strained cells' levels (r2SCAN, without spin-orbit coupling) gives BiAlTeO6 [P312] a conduction-band deformation potential of 6.1 eV.
r2SCAN, for the best-conducting or the mean polarisation predicts that ZrNb4 [C2/m] (remark: above a zero of ε1 at 3.96 eV that is too damped to count) has an energy of the lowest-lying plasmon mode for the most conducting or the mean polarization of 10.28 eV.
HSE06 gives Cu2In2TeS3 [C2] a formation energy per atom of -0.56 eV/atom.
HSE06 gives Y2Mo3O12 [Pba2] a volume of 16.9 Å^3/atom. Experimentally, it has a volume of 16.54 Å³/atom (293 K, diffraction).
r²SCAN predicts that Tb2Rh3Sn5 [Cmc2_1] has a formation energy per atom of -0.77 eV/atom.
PBEsol+DMFT at 600 K with no U on the anions, paramagnetic, at long wavelengths gives MnTeO3 [Pnma] a n(ω→0) from DMFT of 2.286.
rev-vdW-DF2 predicts that zircon-type TaBO4 has a theoretical density of 7.91 g/cm^3 and an E_hull (compound itself excluded from the hull) of -77 meV/atom. Measurements on it find a density of 7.86 g/cm³ (behierite).
r²SCAN predicts that a (100)-oriented surface of Mg2Pd5Sn [Pbam] has a surface energy γ of 1.46 J/m^2.
r²SCAN predicts that Zr5In4Al [P4/m] has a photon-energy span of the hyperbolic band of 0.00 eV, a chroma in the L*a*b* color space of 3, a L* of 73, a redness (a*) of 3, a b* color value (+ yellow, − blue) of 0.0 and a lowest of the three principal plasma energies of 4.04 eV.
r²SCAN predicts that SrSnGeO5 [C2/c] has a formation energy per atom of -2.30 eV/atom.
PBEsol gives zinc-blende AlAs [F-43m] a volume of 22.9 Å^3/atom. Experimentally, it has a volume of 22.67 Å³/atom (diffraction).
Meep, on r2SCAN gives Tc2N [P63/mmc] a 365 nm extinction ratio as a wire-grid polarizer of 43.1 dB and a wire-grid polarizer transmittance at 365 nm of 64 %.
HSE06, with r2SCAN's spin-orbit correction gives luzonite-type InGa3N4 a computed bandgap of the photodiode absorber of 2.14 eV.
PBEsol predicts that NiZn3 [I4/mmm] has a ρ(300 K) for 8 nm × 8 nm wire of 19.0 μΩ-cm.
a learned potential, quasi-harmonic to first order, on a structure that the potential relaxed and DFT didn't gives Ag2ZrTeO6 [R-3] an α_L (directional avg., 300 K, ML potential) of 7.8 ppm/K, an average coefficient of linear thermal expansion between 300 and 1000 K from a machine-learned interatomic potential of 9.0 ppm/K, a Grüneisen γ (300 K, ML potential) of 1.57, a thermal pressure coefficient at 300 K from a machine-learning potential of 4.26 MPa/K, a linear thermal expansion coefficient along the a axis at 300 K from a machine-learning potential of 8.5 ppm/K and a coefficient of thermal expansion in the b direction at 300 K calculated with a machine learning interatomic potential of 8.5 ppm/K.
r²SCAN predicts that β1-Ni3Si has a √⟨v_F²⟩ of 1.66 10⁵ m/s, a Drude plasma frequency for E ∥ a of 1.96 eV, an ω_p (E ∥ b) of 1.96 eV and a plasma frequency for light polarized along c of 1.96 eV.
r²SCAN gives K2Ag2In [Immm] a polarization contrast in reflectance at 633 nm of 65 points, a mean interband contribution to Im ε between 800 and 2500 nm of 12.0, an average C_abs/V of a small sphere in water (λ = 700–1350 nm) of 4.9 μm² per μm³ and an average C_abs/V of a small sphere in water (λ = 400–700 nm) of 36.0 μm² per μm³.
r²SCAN predicts that NdMgCu4 [F-43m] (remark: 4f moments left out) has a net spin moment of 0.00 μ_B/atom.
r²SCAN predicts that Hf2TiO6 [P4_2/mnm] has a computed minimum direct band gap of 3.07 eV.
phonons at Γ and the response to a field (r2SCAN) predicts that zircon-type YVO4 has a static dielectric constant used in AMSET of 11.2 and an effective POP energy of 62 meV.
r²SCAN gives Ta3W [Immm] a median-to-maximum ratio of the plasma frequencies along the three principal axes of 0.87, a flat-surface solar absorptance of 36 %, a light transmittance τ_v of a layer of thickness 200 nm under daylight illumination of 0.00 %, a plasmonic FOM (−Re ε/Im ε) at 555 nm of 0.00, a reflectance at 555 nm of 48 % and a polarization contrast in reflectance at 555 nm of 4 points.
r²SCAN gives Sc4Mg5 [I4/mmm] a net spin moment of 0.00 μ_B/atom.
r²SCAN gives γ-Y2Si2O7 [P21/c] a theoretical density of 4.05 g/cm^3, an E_hull (compound itself excluded from the hull) of -22 meV/atom and a cohesive energy per atom of 6.89 eV/atom. Experiment gives it a density of 4.04 g/cm³ (γ, theoretical (X-ray) density).
r²SCAN predicts that Li2C6N9H2Cl [P1] has an electronic part of the relative permittivity at the r²SCAN level of 3.75.